Simulation summary

KRhO2 (R-3m) by DFT (PBEsol) -> formation energy -1.1 eV/atom
Bi2 Ge1 Se4 (R-3m) by rVV10 -> formation energy -0.3 eV/atom
Ca1 Ir1 Ta1 (P4/nmm) by PET-OMat-S (machine-learned potential) -> formation energy -0.4 eV/atom
Mo1 Ni1 (Pmma) by DFT (PBEsol) -> formation energy 0.0 eV/atom
ScZr2Zn6 (P6/mmm) by AM05 (remark: doubtful: it includes the strain energy of another functional's geometry) -> formation energy -0.3 eV/atom
In1 Ru2 Y3 (P4/mmm) by HSE06 hybrid DFT (remark: doubtful: it includes the strain energy of another functional's geometry) -> formation energy -0.5 eV/atom
RuCu (Amm2) by optPBE-vdW -> formation energy 0.3 eV/atom
W2Mo4RuAg (Pmmm) by vdW-DF2 (remark: doubtful: it includes the strain energy of another functional's geometry) -> formation energy 0.4 eV/atom
CuAu-ordered CuInS$_2$ (P-4m2) by r²SCAN+SOC -> formation energy -0.7 eV/atom; vs measured: CuInS2 (I-42d): formation enthalpy = -222 kJ/mol (give or take 0.034, from 902 to 1,110 K, by Knudsen-cell mass spectrometry)
Ge2 Nb1 Si2 W1 (C2/m) by DFT (PBEsol) -> formation energy -0.3 eV/atom
Ba2MgN6C6O6 (R-3) by DFT (PBEsol) -> formation energy -1.3 eV/atom
HfV2S6 (P-31m) by DFT-LDA (remark: doubtful: it includes the strain energy of another functional's geometry) -> formation energy -1.2 eV/atom
Ba2 Ge1 O4 (Fddd) by DFT (PBEsol) -> formation energy -2.5 eV/atom
Cu2CdGeS2Se2 (Fmm2) by PET-MAD-S 1.6 (machine-learned potential) -> formation energy -0.5 eV/atom
Al1 Ga1 N2 Sc6 (Fm-3m) by DFT (PBEsol) -> formation energy -1.2 eV/atom
N3 Zr4 (I4/mmm) by HSE06 hybrid DFT (remark: doubtful: it includes the strain energy of another functional's geometry) -> formation energy -1.6 eV/atom